DFT results

compound & symmetry & case & method & remark & result & observed \\
\hline
AuCl & - & 2D sheet & RPBE & - & calculated bandgap 2.59 eV & - \\
cubic Al3InN4 & #221 & - & PET-MAD-S 1.6 (machine-learned potential) & - & volume 9.5 A^3/atom & - \\
HfSnSeS3 & - & 2D sheet, -1.6% uniaxial strain in its plane, at right angles to a shortest lattice vector & PBE & - & calculated minimum direct energy gap 0.216 eV & - \\
rhombohedral Cs2Zn3ZrF12 & #166 & +3.6% biaxial strain in the (0001) plane & HSE06 & - & calculated minimum direct energy gap 6.047 eV & - \\
trigonal Mg2HgPAs & #156 & - & PBE & - & minimum optical phonon frequency ω_min at the Γ point (imaginary modes negative) 84.87 1/cm & - \\
tetragonal Fe & #139 & - & WC & - & volume 10.4 A^3/atom & Fe (Im-3m): volume 11.84 Å³/atom (diffraction) \\
NiAg & R-3m & - & MACE-MPA-0 (machine-learned potential) & without LO-TO splitting & top zone-centre optical mode 211 1/cm & - \\
trigonal YGe2SbTe5 & #156 & at 2 GPa & HSE06@PBE & - & calculated bandgap 0.63 eV & - \\
orthorhombic Ti2CuAl & #47 & - & PBEsol & - & ΔHf -0.24 eV atom⁻¹ & - \\
monoclinic Cs2Pb2Cl3Br3 & #8 & - & LDA & - & volume 36.4 A^3/atom & - \\
cubic Ac2ZnSn & #225 & +1% biaxial strain in the (001) plane & rSCAN & - & D(E) averaged from about 0.2 eV below to about 0.2 eV above EF 0.807 states/eV per atom; ⟨vF⟩ 3.937 10⁵ m/s & - \\
trigonal SnSi11 & #156 & -2.25% biaxial strain in the (0001) plane & LDA & - & D(E) averaged from about 0.4 eV below to about 0.4 eV above EF 0.090 states/eV per atom & - \\